compound & space group & case & theory & remark & result & experimental value \\
\hline
w-BN & P63mc & (11-20) surface, 6.4 Å film & GLLB-SC & - & theoretical smallest direct gap 6.718 eV & BN (hexagonal (layered), P63/mmc): smallest direct gap 6.42 eV (film, 300 K, photocurrent excitation spectroscopy) \\
SnO2 & P42/nmc & neutral O vacancy, 24-atom cell & PW91 & - & theoretical widest gap in the density of states around EF 1.076 eV; theoretical ε(lowest unoccupied) − ε(highest occupied) 1.076 eV & undoped SnO2 (rutile, P42/mnm): band gap 3.5 eV \\
SnSi3 & P2/m & (100) surface, 17.1 Å film, hydrogen-capped & r²SCAN & - & electron affinity χ 3.93 eV & - \\
rutile rhodium dioxide & - & (110) surface plane, slab thickness = 6.3 Å & optB88-vdW & - & E_surf 1.53 J/m2 & - \\
ZrTiO4 & P-42_1m, #113 & (100) surface plane, slab thickness = 4.8 Å & PBE & - & ⟨dNN⟩ 1.872 Å; height difference between the highest and lowest nuclei in the film 4.330 Å; min. internuclear distance 1.821 Å & - \\
Ga4Ru3 & C2/m, #12 & Ag dopant on a Ru site (Ag_Ru) (8-fold site), 6.67% Ag doping, -0.5% biaxial strain in the (100) plane & PBEsol & - & unit-cell edge length a 11.81 Å; b-axis lattice constant 4.047 Å; lattice parameter c 5.072 Å; average nearest-neighbor distance at the 8-coordinate dopant site 2.644 Å; ΔV/V (per-atom volumes) 1.356 % & - \\
InSb3Se2Te4 & Pm, #6 & ultrathin sheet, 1L nanosheet & HSE06 & doubtful & electron affinity χ 4.36 eV & - \\
HfSn2SiO8 & Cmm2 & - & PBEsol & - & theoretical widest gap in the density of states around EF 1.980 eV; theoretical ε(lowest unoccupied) − ε(highest occupied) 1.980 eV & - \\
2H-molybdenum diselenide & - & neutral Mo vacancy (V_Mo), in the molybdenum-rich limit, using a cell of 24 atoms & r²SCAN+rVV10 & doubtful: it includes the strain energy of another functional's geometry & defect formation energy 5.55 eV & - \\
Al4As3Sb & Amm2, #38 & - & SevenNet-0 (machine-learned potential) & - & B0 60 GPa & - \\
HfZr2N3 & P-3m1 & (10-10) surface, 8.3 Å film & LDA & - & density of states within about 0.2 eV of the Fermi energy 0.495 states/eV per atom & - \\
NiCoFe & Imm2, #44 & neutral Fe vacancy (V_Fe), calculated in a cell of 27 atoms & LDA & doubtful & density of states within about 0.4 eV of the Fermi energy 1.357 states/eV per atom; net μ_spin per cell 37.7 μB & - \\
aluminum arsenide & - & slab cut parallel to the (110) plane, thickness ~10 Å, N replacing the outermost As atoms & PBE & - & E_vac − EF 4.69 eV & - \\
CuPt-ordered AlInP2 & - & (11-20) surface plane, slab thickness = 8.0 Å & HSEsol & - & valence band maximum below the vacuum level 6.00 eV & - \\
MoWCa2O8 & C2, #5 & N dopant on an O site (N_O) (site 1 of 4), 12.5% N doping & LAK & - & net μ_spin per cell 1 μB; maximum atom-resolved spin moment 0.552 μB & - \\
MnFeNi2 & P4mm & - & PBE & - & theoretical band-gap energy 0.00 eV & - \\
Sn2Rb2O3 & R-3m, #166 & - & MACE-MPA-0+D3(BJ) (machine-learned potential) & - & atomic volume 23.8 Å³ per atom & volume 23.07 Å³/atom (diffraction) \\
Nb2LiKSe4 & P-3m1, #164 & (11-20) surface plane, slab thickness = 7.0 Å & PBE & - & electron affinity χ 3.08 eV & - \\
SiGe & P-3m1, #164 & (11-20) surface plane, H-capped slab of thickness 4.0 Å & PBE & - & surface energy referenced to the bulk and molecular H2 0.219 J/m2 & - \\
Na6O2BrCl & Fm-3m, #225 & I dopant on a Br site (I_Br), substituted fraction x = 1/4 & r²SCAN & - & substitution energy E_sub 0.67 eV & - \\
Al3CuHf2 & Cm, #8 & - & PBEsol & - & E_form -0.40 eV atom⁻¹ & - \\
GaAlIn4As6 & Cm, #8 & (010) surface plane, slab thickness = 18.9 Å & r²SCAN & - & ⟨dNN⟩ 2.521 Å; height difference between the highest and lowest nuclei in the film 17.16 Å; min. internuclear distance 2.449 Å & - \\
AlGa2N3 & Imm2, #44 & (010) surface plane, slab thickness = 19.1 Å & MACE-MPA-0 (machine-learned potential) & - & E_surf 1.59 J/m2 & - \\
YTaO4 & P21 & (100) surface, 15.3 Å film & PBE & - & electron affinity χ 3.90 eV & - \\
TiScN2 & Pmmn, #59 & - & PBE & - & density of states within about 0.4 eV of the Fermi energy 0.305 states/eV per atom & - \\
PbBaCs8Br12 & R-3, #148 & - & PBE & doubtful & effective mass of electrons 2.00 mₑ & - \\
ZrHf2Se6 & C2/m, #12 & ultrathin sheet, 2-layer-thick film & HSE06@PBE & - & electron affinity χ 4.74 eV & - \\
Sn2CuZr & P4/nmm, #129 & (100) surface plane, slab thickness = 8.3 Å & PBEsol & - & density of states within about 0.2 eV of the Fermi energy 0.745 states/eV per atom & - \\
GaInSeTe & P3m1, #156 & ultrathin sheet, 1L nanosheet & PBE+D3(BJ) & - & E_form -0.32 eV atom⁻¹ & - \\
polar orthorhombic zirconium dioxide & - & - & PBE & doubtful: it includes the strain energy of another functional's geometry & E_form -3.43 eV atom⁻¹ & ZrO2 (phase not stated): formation enthalpy -1100.6 kJ/mol (298 K) \\
wurtzite tin carbide & P6_3mc, #186 & (10-10) surface plane, H-capped slab of thickness 15.4 Å & HSE06 & - & electron affinity χ 2.46 eV & - \\
fluorite-type Al2Cu & Fm-3m & (111) surface, 6.6 Å film & PBEsol & - & density of states within about 0.2 eV of the Fermi energy 0.546 states/eV per atom & - \\